Hf2ZrGa3Al6 in Fmmm (at 4 GPa) was studied in DFT-r2SCAN, where its cell parameter a equals 5.448 angstrom, its unit cell dimension b equals 8.940 angstrom, its lattice parameter c equals 16.36 angstrom, its ρ equals 6.830 g cm⁻³, its average nearest-neighbour interatomic distance equals 2.721 angstrom and its smallest first-neighbour distance of aluminum equals 2.721 angstrom.
Within DFT-r2SCAN, triclinic CsTlCu2Br3Cl in P1 (-2.4% biaxial strain parallel to (001)) is found to have a cell parameter a of 6.589 angstrom, a unit cell dimension b of 6.881 angstrom, a lattice parameter c of 7.265 angstrom, a ρ of 4.582 g cm⁻³, an average nearest-neighbour interatomic distance of 2.470 angstrom and a strain along the (001) plane normal of 3.072 %.
As measured, GeSe (Pnma) has a = 10.818, b = 3.833, c = 4.388 Å (powder XRD, on the paper's own axes). As measured, unstrained GeSe (orthorhombic, Pnma) has a density of 5.529 g/cm³. α-GeSe (-1% biaxial strain parallel to (001)) was studied in r2SCAN+rVV10, where its cell parameter a equals 10.86 angstrom, its unit cell dimension b equals 3.762 angstrom, its lattice parameter c equals 4.597 angstrom, its ρ equals 5.362 g cm⁻³, its average nearest-neighbour interatomic distance equals 2.551 angstrom and its smallest first-neighbour distance of selenium equals 2.551 angstrom.
ReNi2 in Cmcm was studied in DFT-r2SCAN, where its cell parameter a equals 7.584 angstrom, its unit cell dimension b equals 4.425 angstrom, its lattice parameter c equals 4.205 angstrom, its ρ equals 14.29 g cm⁻³ and its average nearest-neighbour interatomic distance equals 2.502 angstrom.
Measurements on CuAlS2 (chalcopyrite, I-42d) find a density of 3.47 g/cm³. Within DFT-r2SCAN, trigonal CuAlS2 in P3m1 is found to have a cell parameter a of 3.733 angstrom, a lattice parameter c of 6.141 angstrom, a ρ of 3.464 g cm⁻³, an average nearest-neighbour interatomic distance of 2.226 angstrom and a mean S–neighbor distance (4 nearest neighbors) of 2.295 angstrom.
rhombohedral AlZn3 in R-3m (+1.5% biaxial strain parallel to (0001)) was studied in DFT-r2SCAN, where its cell parameter a equals 5.668 angstrom, its lattice parameter c equals 6.506 angstrom, its ρ equals 6.142 g cm⁻³, its average nearest-neighbour interatomic distance equals 2.716 angstrom, its smallest first-neighbour distance of zinc equals 2.716 angstrom and its largest Zn–ligand distance in the first coordination shell equals 2.834 angstrom.
Within DFT-r2SCAN, rhombohedral ordered Hg0.8Zn0.2S in R3m is found to have a cell parameter a of 4.100 angstrom, a lattice parameter c of 50.83 angstrom, a ρ of 6.921 g cm⁻³ and an average nearest-neighbour interatomic distance of 2.484 angstrom.
In experiments on unstrained Cu2SnS3 (cubic, F-43m), the density is 4.69 g/cm³ (X-ray density). orthorhombic Cu2SnS3 in Imm2 (+1% biaxial strain parallel to (001)) was studied in DFT-r2SCAN, where its cell parameter a equals 3.916 angstrom, its unit cell dimension b equals 11.61 angstrom, its lattice parameter c equals 5.314 angstrom, its ρ equals 4.704 g cm⁻³, its average nearest-neighbour interatomic distance equals 2.323 angstrom and its smallest first-neighbour distance of sulfur equals 2.295 angstrom.
Within DFT-r2SCAN, monoclinic Sc6As2PSe3 in C2/m (+2.4% [100] uniaxial strain) is found to have a cell parameter a of 12.45 angstrom, a unit cell dimension b of 5.415 angstrom, a lattice parameter c of 7.631 angstrom, a ρ of 4.679 g cm⁻³, an average nearest-neighbour interatomic distance of 2.694 angstrom and a smallest first-neighbour distance of phosphorus of 2.672 angstrom.
Within DFT-HSE06, tetragonal ordered Ga0.2Al0.8N in I4/m is found to have a cell parameter a of 6.439 angstrom, a lattice parameter c of 4.068 angstrom, a ρ of 4.878 g cm⁻³ and an average nearest-neighbour interatomic distance of 2.008 angstrom.
Within DFT-r2SCAN, trigonal Pt7Ni2 in P-31m (+2.4% biaxial strain parallel to (11-20)) is found to have a cell parameter a of 4.827 angstrom, a lattice parameter c of 6.820 angstrom, a ρ of 18.32 g cm⁻³, an average nearest-neighbour interatomic distance of 2.698 angstrom, a smallest first-neighbour distance of nickel of 2.691 angstrom and a largest Ni–ligand distance in the first coordination shell of 2.833 angstrom.
MgCdZn2S4 in P-42m (-2% biaxial strain in the (001) plane) was studied in DFT-HSE06, where its cell parameter a equals 5.464 angstrom, its lattice parameter c equals 5.782 angstrom, its ρ equals 3.807 g cm⁻³, its average nearest-neighbour interatomic distance equals 2.384 angstrom, its smallest first-neighbour distance of cadmium equals 2.514 angstrom and its largest Cd–ligand distance in the first coordination shell equals 2.514 angstrom.
tetragonal ordered Ga0.5Al0.5P in P-4m2 (-0.8% biaxial strain parallel to (110)) was studied in DFT-r2SCAN, where its cell parameter a equals 3.863 angstrom, its lattice parameter c equals 10.82 angstrom, its ρ equals 3.263 g cm⁻³, its average nearest-neighbour interatomic distance equals 2.357 angstrom, its smallest first-neighbour distance of gallium equals 2.355 angstrom and its largest Ga–ligand distance in the first coordination shell equals 2.359 angstrom.
Within HSE06+D3, cubic CH4 in I-43m (at p = 2 GPa) (remark: doubtful: two programs disagree under rVV10) is found to have a cell parameter a of 4.186 angstrom and a relative volume change of -21.96 %.
RhAuNi2Ge2 in P4mm was studied in DFT-r2SCAN, where its cell parameter a equals 3.655 angstrom, its lattice parameter c equals 6.171 angstrom, its ρ equals 11.33 g cm⁻³, its average nearest-neighbour interatomic distance equals 2.392 angstrom and its mean Au–neighbor distance (13 nearest neighbors) equals 2.855 angstrom.
Within DFT-r2SCAN, rhombohedral Ga7P3As3Sb in R3m is found to have a cell parameter a of 3.987 angstrom, a lattice parameter c of 68.52 angstrom, a ρ of 4.897 g cm⁻³ and an average nearest-neighbour interatomic distance of 2.412 angstrom.